AuGeSe3 in P-1 by r2SCAN+rVV10 -> calculated minimum direct energy gap 1.24 eV
(001) As2CuF12O8S4 surface in P21/c by r2SCAN+rVV10 -> surface formation energy 0.17 J/m2
NbSn2Bi in C2/m by r2SCAN+rVV10 -> ρ 8.79 g/cm3, decomposition energy ΔEd (compound minus competing phases) 67 meV atom⁻¹, atomisation energy per atom 4.11 eV atom⁻¹, density of states at the Fermi level 0.50 per eV per atom
arsenic(III) oxide in R3m by HSE06+D3 -> ΔHf -1.11 eV atom⁻¹ [measured: As2O3 (phase not stated): formation enthalpy -1.361 eV/atom]
Ga2N4ZnZr in P3m1, treated as non-magnetic by r2SCAN -> ΔHf -0.87 eV atom⁻¹
Nd2PdPb in Pmn21 by r2SCAN -> ΔHf -0.79 eV atom⁻¹
BiW in P-3m1 by r2SCAN+rVV10 -> atomic volume 25.4 Å^3/atom
strontium arsenide in R-3c by SCAN -> magnetic moment 0.00 μ_B/atom
Fe3SiSn in P-6m2 by r2SCAN -> ΔHf -0.01 eV atom⁻¹
ZrOSe in P4/nmm by AFQMC on cohesion (with the RPA's size correction) -> E_coh (AFQMC) 6.45 eV atom⁻¹, proportion of the cohesion energy arising from correlation effects 35 %
Ag2Bi2Cs3Li in C2/m by HSE06 -> calculated band gap Eg 1.47 eV
N5ScW2 in Cmcm by r2SCAN -> ρ 8.02 g/cm3, decomposition energy ΔEd (compound minus competing phases) 60 meV atom⁻¹, atomisation energy per atom 6.33 eV atom⁻¹
CFe2GaY in Cmcm, double counting: fixed, bands: pbesol, kelvin: 600 by PBEsol+DMFT at 600 K with a fixed double counting, paramagnetic -> charge gap of the paramagnetic DMFT solution 0.0 eV, DMFT mass enhancement 1/Z 2.61, DMFT-calculated electronic heat capacity coefficient per f.u. 57.1 mJ/(mol K²), largest PM-state long-lived site magnetic moment along one axis calculated with DMFT 0.97 μ_B, maximum DMFT instantaneous local moment √⟨m_z²⟩ 1.97 μ_B
Ag2O6S3 in C2/c by r2SCAN+rVV10 -> ΔHf -0.88 eV atom⁻¹
BaSr5O6 in C2/m by derived from diffusion Monte Carlo on cohesion (with LDA's fixed nodes) and from the RPA on formation and cohesion (on r2SCAN's orbitals) -> cohesive energy missed by the RPA 0.20 eV atom⁻¹
Au2ZnGa3 in P4/nmm, (100) surface by r2SCAN -> surface formation energy 0.79 J/m2
Ca3Ni5 in P63/mmc, (0001) surface by r2SCAN -> work function Φ 3.17 eV
Ni2Pd4Te in P4/mmm by r2SCAN (remark: the magnetic order is undecided) -> magnetic moment 0.32 μ_B/atom
Co2InNi3 in P3m1 by r2SCAN -> ΔHf 0.01 eV atom⁻¹
FeReY in Imma by r2SCAN -> atomic volume 17.8 Å^3/atom
(100) Bi3CoN3Sr8 surface in P4/mmm by r2SCAN+rVV10 -> surface formation energy 0.81 J/m2
Fe6H in P-4m2 by r2SCAN -> largest local moment 2.81 μ_B, saturation magnetization 2.49 T, unsigned degree of spin polarisation at EF 52 %, FM stabilisation energy against the most favourable competing order 197 meV per magnetic atom
CaO6P2Ti in P21 by r2SCAN+U -> ΔHf -2.81 eV atom⁻¹
Ca4HfSi4O14·5H2O in P1 by r2SCAN+rVV10 -> modulus of rigidity (G) 44 GPa, E 111 GPa
K8MnGa4Al3O16(OH)4 in P1 by r2SCAN -> bulk modulus B 42 GPa
B3Zr5 in I4/mcm by r2SCAN -> ρ 6.41 g/cm3, decomposition energy ΔEd (compound minus competing phases) 233 meV atom⁻¹, atomisation energy per atom 6.24 eV atom⁻¹, density of states at the Fermi level 0.78 per eV per atom
cobalt monosilicide in Pnma by r2SCAN -> ΔHf -0.42 eV atom⁻¹ [measured: CoSi (FeSi type, P213): formation enthalpy -24 kcal/mol]
Mg2Nb3W5 in P21/m by r2SCAN -> ΔHf 0.00 eV atom⁻¹
beta-silicon nitride by r2SCAN -> magnetic moment 0.00 μ_B/atom
Cs4CuGaTe4 in P-42m by r2SCAN+rVV10 -> magnetic moment 0.00 μ_B/atom
FeTa2O6 in P-1 by r2SCAN+U+rVV10 -> atomic volume 12.4 Å^3/atom [measured: FeTa2O6 (P42/mnm): volume 11.52 Å³/atom (diffraction)]
(010) F24Ga4Mg4NORb3 surface in Cm by r2SCAN -> surface formation energy 0.73 J/m2